First-principles data

r2SCAN+D4 gives the neutral V_Bi defect (site 3 of 3) in a sheet of Bi₃SbS₆ (30-site supercell) (remark: doubtful) a net magnetic moment of the simulation cell (spin only) of 1 μB and a maximum local spin moment of 0.143 μB.

SevenNet-0 (machine-learned potential) gives LiCa [P4/mmm] (remark: doubtful: the cell and its end members may not have kept one structure) a ΔE_mix vs. Fm-3m Ca and Fm-3m Li of 23.89 meV atom⁻¹.

EAM (force field) predicts that the neutral Cuᵢ defect in fcc copper (vs. pure elements, 27 atoms/cell) has a formation energy of 3.32 eV.

PBEsol gives a (001) film of FeSi (about 9 Å thick, with Pd for the outermost Fe) (remark: doubtful) an IP of 4.63 eV.

PBE predicts that a (11-20)-oriented surface of Cu₂InAlO₄ [P-3m1] (thickness t = 7.8 Å) has a calculated bandgap energy of 0.30 eV.

HSE06@PBE predicts that boron nitride (BN) [Fmm2] has a calculated bandgap energy of 4.61 eV. Experimentally, BN (phase not stated) has a band gap of 5.8 eV (298 K).

PBE gives the (100) surface of NaAlGe [P4/nmm] (6.3 Å film) a surface energy per unit area of 0.60 J m-2.

MACE-MPA-0+D3(BJ) (machine-learned potential) gives Th2S3-type Ti2O3 [Pnma] a cell volume per atom of 8.9 Å^3/atom. As measured, Ti2O3 (R-3c) has a volume of 10.53 Å³/atom (diffraction).

PBE predicts that the C_N defect (next to 1 In, 3 Sc and 2 Y) in YSc₂InN₄ [I-4m2] (1 of 16 replaced) has a calculated largest gap near E_F of 0.359 eV and a calculated electronic gap between occupied and empty levels of 0.000 eV.

r2SCAN+D3(BJ) predicts that the (110) surface of Sr2HfSiO6 [Fm-3m] (8.2 Å film) has a calculated smallest valence-to-conduction band gap at the same k-point of 1.624 eV.

PBE gives a (100)-oriented surface of CaFeCoP₂ [I-4m2] (thickness t = 3.8 Å) (remark: doubtful) a density of states N(E) averaged over approximately E_F ± 0.2 eV of 0.954 states/eV per atom.

WC gives InGaS2 [Pmn21] (remark: doubtful: it includes the strain energy of another functional's geometry) an excess enthalpy over a mechanical mixture of Pnnm InS and Pnnm GaS of 8.509 meV atom⁻¹.

PBE0@PBE predicts that the (010) surface of In2AlGaP4 [Cm] (8.1 Å film) has a calculated bandgap energy of 2.73 eV. As measured, bulk Al0.25Ga0.25In0.5P (alloy, F-43m) has a band gap of 2.25 eV (disordered alloy, at direct-indirect crossover composition).

PBE predicts that CaZrBi₂ [R-3m] has a wavenumber of the lowest-lying optical phonon at the Brillouin zone centre (negative if imaginary) of 82.97 1/cm.

r2SCAN gives the neutral V_Si defect (site 2 of 5) in CSi₇ [Amm2] (32-site supercell) a density of states N(E) averaged over approximately E_F ± 0.4 eV of 0.161 states/eV per atom.

r2SCAN+D3(BJ)-ATM predicts that a (10-11)-oriented surface of carbon (C) [R-3] (10.3-Å-thick slab passivated with hydrogen) has an IP of 4.03 eV.